First-principles data

| Formula | Symmetry | Case | measured | Theory | Remark | Result |
|---|---|---|---|---|---|---|
| Ca₂ZrSnO₆ | R3, #146 | electrons as charge carriers | - | HSE06 + SOC | - | Seebeck coefficient (1e+18 cm⁻³ doping, 300 K) -554 μV/K; Seebeck coefficient (1e+19 cm⁻³ doping, 300 K) -357 μV/K; Seebeck coefficient (1e+20 cm⁻³ doping, 300 K) -174 μV/K; Seebeck coefficient (1e+21 cm⁻³ doping, 300 K) -55 μV/K |
| Hf2Pd2GaBi | I-42d | - | - | r2SCAN | without LO-TO splitting | highest phonon wavenumber at q = 0 (without LO–TO splitting) 200 cm^-1 |
| LiFeGe2O6 | C2/c | - | LiFeGe2O6 (P21/c): volume 11.13 Å³/atom (diffraction) | r²SCAN+U | - | average volume per atom 10.9 Å3/atom |
| Ca₂ZnPN | P2₁/m, #11 | 300 K | - | r2SCAN | - | third-order anharmonic force in classically sampled thermal configurations as a percent of the harmonic force 19; % of heat-carrying phonon scattering from 4ph processes 5; 100 × κ_C/(κ_P + κ_C) 4 |
| Cu4Mo5O17 | P-1 | - | volume 12.15 Å³/atom (diffraction) | r2SCAN | - | average volume per atom 12.0 Å3/atom |
| Y₄Te₃S₄ | C2/m, #12 | holes | - | r²SCAN + SOC | - | Seebeck coefficient (1e+18 cm⁻³ doping, 900 K) 726 μV/K; Seebeck coefficient (1e+19 cm⁻³ doping, 900 K) 530 μV/K; Seebeck coefficient (1e+20 cm⁻³ doping, 900 K) 332 μV/K; Seebeck coefficient (1e+21 cm⁻³ doping, 900 K) 133 μV/K |
| NaEuCu2F8 | I422 | - | - | r2SCAN | - | formation energy relative to the convex hull 0.0 meV per atom; crystal binding energy relative to isolated atoms 4.27 eV/atom; density 5.00 g/cm^3 |
| HgCd3Te4 | P-43m | - | - | HSE06 + SOC | - | intrinsic conductivity per unit relaxation time (σ/τ) at T = 600 K 0.0011 ×10¹⁸ per Ω m s; intrinsic conductivity per unit relaxation time (σ/τ) at T = 900 K 0.028 ×10¹⁸ per Ω m s |
| TaAs | I41md | at 600 K | - | r2SCAN | metallic, and in good metals electrons carry most of the heat; the lattice part leaves out scattering by electrons, so may be too high | a-axis lattice thermal conductivity 18 W/m·K; κ_L,b 18 W/m·K; lattice thermal conductivity κ_l in the c direction 12 W/m·K |
| Ta₈W | I4/mmm, #139 | - | - | PBEsol + SOC | - | Drude plasma frequency 7.0 eV; r.m.s. band velocity at the Fermi level 0.54 ×10⁶ m/s; Fermi-level density of states g(E_F) summed over spin 1.10 per eV per atom; Eliashberg coupling constant λ 0.72; electron-phonon coupling parameter for transport 0.66; phonon energy at 50% of the integrated transport EPC strength λ_tr 14 meV |
| n = 2 Ruddlesden–Popper Ba₃Hf₂S₇ | - | electrons as charge carriers | - | r²SCAN + SOC | The undoped crystal's own electrons and holes change the coefficient by 10 μV/K or more up to 10¹⁸ per cm³ at 900 K, and the second set's often at heavier doping and lower temperature too. Those values hang on the gap, and on giving electrons and holes the same relaxation time. r2SCAN usually makes a gap too narrow. HSE06 gives these bands a gap of 1.49 eV | (PF/τ)_max (300 K) 5.8 ×10¹⁰ W/(m K² s); (PF/τ)_max (600 K) 15 ×10¹⁰ W/(m K² s); (PF/τ)_max (900 K) 23 ×10¹⁰ W/(m K² s) |
| beta-CsPbBr₃ | - | - | - | r²SCAN+rVV10 | has imaginary modes; without LO-TO splitting | highest phonon wavenumber at q = 0 (without LO–TO splitting) 158 cm^-1 |
| Sr₂ZnSnS₅ | Cmc2₁, #36 | - | - | r2SCAN | - | electron–LO-phonon coupling constant α_e 1.42; polaron binding energy E_pol (electron) 38 meV; conduction-band polaron mass 0.36 m0; Fröhlich polaron coupling constant for holes 2.17; E_b (hole polaron) 62 meV; hole polaron effective mass 1.1 m0 |
| NaSbP₂S₆ | P2₁, #4 | - | - | r2SCAN | signs depend on the cell's orientation | Pockels coefficient r63 1.83 pm/V; Pockels coefficient r32 0.91 pm/V |
| BaNb2O6 | C2/m | at 600 K | - | r2SCAN | - | median phonon MFP for thermal transport 2.7 nm; median v_g (heat carriers) 2.7 km s⁻¹; median lifetime of heat-carrying phonons 1.2 ps |
| HgCdTe₂ | R3m, #160 | electrons as charge carriers | - | HSE06 + SOC | - | Seebeck coefficient (1e+18 cm⁻³ doping, 600 K) -189 μV/K; Seebeck coefficient (1e+19 cm⁻³ doping, 600 K) -78 μV/K |